DFT results

Ag (Fm-3m) / rSCAN / volume 17 Å³/atom; vs expt.: volume 17.05 Å³/atom (293 K, diffraction)
ordered InP0.5As0.5 (P-4m2, #115) / DFT-PBEsol / elastic constant C44 37.57 GPa / Poisson's ratio (Hill average) 0.291 / Vickers hardness (empirical estimate) 4.272 GPa / longitudinal speed of sound in a polycrystal 4.298 km/s / transverse speed of sound in a polycrystal 2.332 km/s / elastic Debye temperature 258.9 K
NiCuAg4Sb2 (Pmm2, #25) / PW91 / density of states within about 0.2 eV of the Fermi level 0.359 states/eV per atom
YScO3 (P63/mmc), +2.4% biaxial strain in the (10-10) plane, other dimensions held / DFT-PBE / energy relative to the unstrained cell 15.19 meV/atom / mean in-plane stress, positive in tension 7.256 GPa
Fe (I4/mmm, #139), shear strain of +4.5% between the [100] and [001] directions / DFT-PBEsol / net moment 0.0 μB/atom; vs expt.: Fe (bct, I4/mmm): saturation moment per atom 2.2 μB (40 K, 0.8 nm film on MgO(001), Au capped, polarised neutron reflection)
ZrFe6Ge6 (P6/mmm), +1.2% biaxial strain in the (11-20) plane / LDA (VWN) / density of states within about 0.4 eV of the Fermi level 0.997 states/eV per atom / spin polarisation near the Fermi level -27.27 % / largest spin moment on one atom 1.799 μB; vs expt.: unstrained ZrFe6Ge6 (P6/mmm): ordered moment 1.96 μB (for Fe, 2 K, powder neutron diffraction)
CrGeTe3, two-dimensional (2D) nanosheet, isotropic in-plane strain of -1.2% / DFT-r2SCAN / ionization energy 4.9 eV
NiAs-type SnPt, uniaxially strained by -3% along [11-20], zero transverse strain / DFT-PBEsol / mean distance to the nearest neighbour 2.712 Å / shortest distance from Sn to its first shell of neighbours 2.712 Å / longest distance from Sn to its first shell of neighbours 2.713 Å
ordered In0.5Ga0.5Sb (P3m1, #156) / PET-OMAD-S (machine-learned potential) / shear modulus (Hill average) 21.16 GPa / Young's modulus (Hill average) 54.66 GPa / elastic constant C11 71.48 GPa / elastic constant C12 31.99 GPa / elastic constant C13 24.28 GPa / elastic constant C33 89.90 GPa
CoIrRu (P3m1, #156), at 6 GPa / DFT-PBEsol / lattice constant a 2.626 Å / lattice constant c 6.283 Å / density 15.58 g/cm³ / mean distance to the nearest neighbour 2.536 Å / shortest distance from Co to its first shell of neighbours 2.517 Å / longest distance from Co to its first shell of neighbours 2.626 Å
Cu2Au (I4/mmm, #139), -0.5% uniaxial deformation along [110] / DFT-PBE / density of states within about 0.2 eV of the Fermi level 0.303 states/eV per atom / mean Fermi velocity 10.42 10⁵ m/s / energy relative to the unstrained cell 0.125 meV/atom / uniaxial stress, positive in tension -0.650 GPa
Ti (Im-3m, #229), at 2 GPa / GFN1-xTB (tight binding) / elastic constant C11 120.8 GPa / elastic constant C12 156.7 GPa / elastic constant C44 96.91 GPa
MnPTe3 (C2, #5) / DFT-r2SCAN / computed band gap 0.0 eV
ordered Hf0.5Zr0.5Se2, two-dimensional (2D) nanosheet, uniaxially strained by +1.5% along a shortest lattice vector / DFT-HSE06 / computed band gap 1.1 eV
Cu2BaO2 (I41/amd, #141) / DFT-PBE (remark: without LO-TO splitting) / top optical phonon 580 cm-1
TaZrCN (R3m, #160), ε_biax = +1.5% in the (0001) plane / DFT-PBE / volume 12 Å³/atom
Al2CuPt (P4mm, #99) / MACE-MPA-0 (machine-learned potential) / energy of formation -0.6 eV/atom
Al6NP3Sb2 (P3m1, #156), at 3 GPa / PET-OMAD-S (machine-learned potential) / volume 20 Å³/atom
Pb7SnS4Se4 (Cmmm), -0.5% biaxial strain in the (100) plane / DFT-PBE / energy relative to the unstrained cell 0.433 meV/atom / mean in-plane stress, positive in tension -0.495 GPa
CrK2O4 (Cmcm, #63) / DFT-PBEsol (remark: without LO-TO splitting) / top optical phonon 950 cm-1
InGaTe2, sheet / WC / computed band gap 1.4 eV
InLuSi2O7 (C2, #5) / DFT-r2SCAN / volume 12 Å³/atom
VSi2C3 (P3m1, #156) / SevenNet-l3i5 (machine-learned potential) (remark: without LO-TO splitting) / top optical phonon 857 cm-1
Ta3SbO10 (Pmm2, #25) / r2SCAN+D3(BJ) / volume 14 Å³/atom
ZnHgOSe (P3m1, #156) / vdW-DF-cx (remark: doubtful: it includes the strain energy of another functional's geometry) / energy of formation -0.5 eV/atom
CsCl-type SiRu (Pm-3m) / WC / density of states within about 0.2 eV of the Fermi level 0.146 states/eV per atom
hexagonal La2O3 (P-3m1), -4.5% biaxial strain in the (11-20) plane, other dimensions held / DFT-PBEsol / computed band gap 3.7 eV; vs expt.: unstrained La2O3 (P-3m1): band gap 5.5 eV
WMnSb2 (P-3m1, #164), at 1.5 GPa / LAK / largest spin moment on one atom 3.710 μB
ordered Sn0.5GeSi1.5N4 (Pm, #6), ε_biax = -2.4% in the (010) plane / HSE06@PBE / computed band gap 3.9 eV
SnSi2C3 (Cmc21) / DFT-PBE (remark: doubtful) / mean electron mass 0.31 m_e
WSSe (P3m1, #156), ε_biax = +1.6% in the (0001) plane / PBE+D3(BJ) / strain normal to the (0001) plane -0.544 %
ordered Ta0.5Nb0.5Sb (Cc, #9) / DFT-PBE / computed band gap 0.0 eV